Computed values

Measurements on InP (F-43m) find a hole mass of 0.64 m_e. At the LDA level, zinc-blende InP [F-43m] shows a directionally averaged hole effective mass (harmonic mean) of 0.086 m_0. According to GFN1-xTB (tight binding), MnP-type NiSi ((100) plane strained biaxially by -1.5%, remaining dimensions unchanged) (remark: doubtful: it relaxed to a cell whose proportions differ from the given one's by over 8%) has an energy difference ΔE with respect to the unstrained lattice of 3.499 meV per atom and an average in-plane stress (tensile positive) of -3.023 GPa. According to PBE, SrFe2Ge2 [Pmmn, No. 59] has a magnetic moment per atom of 0.0 μB per atom. According to LAK, Sn3Ge2Si [Cm, No. 8] has an atomic volume of 30 Å3/atom. At the PBE level, La3FeO6 [P3m1, No. 156] (remark: doubtful) shows a calculated band gap of 0.8 eV. According to PET-MAD-S 1.6 (machine-learned potential), Ti2NbCo9 [Cmmm, No. 65] (+1.2% uniaxial strain parallel to [100]) has an atomic volume of 11 Å3/atom. According to SCAN, a nanosheet of CdO has a calculated band gap of 0.2 eV. At the MACE-MPA-0 (machine-learned potential) level, 6R-CaGe2 shows an incompressibility of 55 GPa. According to PBEsol, HfTi2O6 [C222] has an atomic volume of 21 Å3/atom. At the HSE06@PBE level, a nanosheet of Sb2Se2Te (biaxial strain ε_∥ = -3%) shows a calculated smallest direct gap of 1.372 eV. According to HSE06, GeSc2SeTe3 [Imm2, No. 44] (at 1 GPa) has a calculated band gap of 0.7 eV. According to PBE, wurtzite ZnO [P63mc, No. 186] (+3.6% shear deformation between [1-100] and [0001]) has an energy difference ΔE with respect to the unstrained lattice of 1.850 meV per atom and a shear stress σ_s of 1.323 GPa. Measurements on Fe (bct, I4/mmm) find a saturation moment per atom of 2.2 μB (40 K, 0.8 nm film on MgO(001), Au capped, polarised neutron reflection). According to PBE, Fe [I4/mmm, No. 139] (+2.4% axial strain along [001] at fixed cross-section) has a magnetic moment per atom of 0.0 μB per atom. According to r²SCAN, Hf2TaMoSi4 [Pmm2] (remark: doubtful: it relaxed to a cell whose proportions differ from the given one's by over 8%) has an atomic volume of 16 Å3/atom. At the WC level, Ba2FeNbO6 [P4/mmm, No. 123] (remark: not the ground state; doubtful: it includes the strain energy of another functional's geometry) shows an E_f of -2.6 eV/atom. According to r²SCAN, Cd4HfSnO8 [P2/m, No. 10] (at 5 GPa) has an atomic volume of 12 Å3/atom. According to MACE-MPA-0 (machine-learned potential), LiBiSn2O6 [P4/mmm, No. 123] has an E_f of -1.5 eV/atom. At the rVV10 level, alpha-CoI2 [P-3m1, No. 164] (remark: not the ground state) shows a mean Fermi velocity ⟨v_F⟩ of 1.129 10⁵ m/s, a spin polarisation of the electronic states near the Fermi level of -14.09 % and a highest spin moment of any atom of 2.308 μ_B. At the PBEsol level, beta-SiC shows a relative energy E_rel (reference: P63mc structure) of 1.11 meV per atom. According to PBE0, ScZnAlC2 [P-4m2] (at 6 GPa) has a calculated smallest direct gap of 2.121 eV. At the PBE level, Li2AgNbO4 [P-6m2, No. 187] shows a near-Fermi-level density of states (DOS, window half-width ≈ 0.2 eV) of 0.189 states/eV per atom. At the PBE level, ordered CdSe0.5Te0.5 [P3m1, No. 156] (biaxial ε_∥ = +1.5%, (0001) plane) (remark: without LO-TO splitting) shows a highest phonon wavenumber at q = 0 (without LO–TO splitting) of 163 1/cm. Experiment gives BaTiO3 (P4mm) a volume of 12.86 Å³/atom (diffraction). At the LDA level, tetragonal BaTiO3 [P4mm] shows an atomic volume of 12 Å3/atom. At the PBE level, BaZrIr6Si4 [P6/mmm, No. 191] (lattice fixed to that of CaZrIr6Si4) shows a calculated band gap of 0.0 eV. At the LDA level, MnVO4 [Cmcm] (-3% uniaxial strain along [100]) shows a distance from manganese to the furthest atom in its first coordination sphere of 1.900 Å and an average strain perpendicular to the loading direction of 1.354 %. According to PBE, a sheet of ZrSn3S8 (+1.5% uniaxial strain in its plane, at right angles to a shortest lattice vector, other dimensions held) has an average nearest-neighbour interatomic distance of 2.581 Å, a z_max − z_min of the atomic positions of 2.974 Å, a shortest Zr–X distance (X in the first shell) of 2.571 Å and a distance from zirconium to the furthest atom in its first coordination sphere of 2.644 Å. At the CHGNet 0.3.0 (machine-learned potential) level, TiBiFe2O6 [R3, No. 146] (biaxial ε_∥ = -1%, (0001) plane) shows an atomic volume of 12 Å3/atom. According to PBE+D3(BJ), FeNbS4 [P-6m2] (spins alternating (0001) planes) has an atomic volume of 17 Å3/atom. According to PBE, BaSrRu2O6 [P4/mmm] (-3% biaxial strain in the (001) plane) has a near-Fermi-level density of states (DOS, window half-width ≈ 0.2 eV) of 0.693 states/eV per atom, an energy difference ΔE with respect to the unstrained lattice of 26.20 meV per atom and an average in-plane stress (tensile positive) of -8.821 GPa. At the PBE+D3(BJ) level, NbW2MoS8 [P-6m2] shows an E_f of -1.0 eV/atom. At the PBE level, CuAu2TeS3I [Cm] (on the lattice of CuAg2TeS3I) shows an average nearest-neighbour interatomic distance of 2.382 Å and an average of the 6 shortest interatomic distances from the Au site of 2.904 Å. At the r2SCAN+rVV10 level, Cs2S3 [Cmc21, No. 36] (+1.8% shear deformation between [010] and [001]) shows a directionally averaged hole effective mass (harmonic mean) of 3.147 m_0, an energy difference ΔE with respect to the unstrained lattice of 0.231 meV per atom and a shear stress σ_s of 0.121 GPa.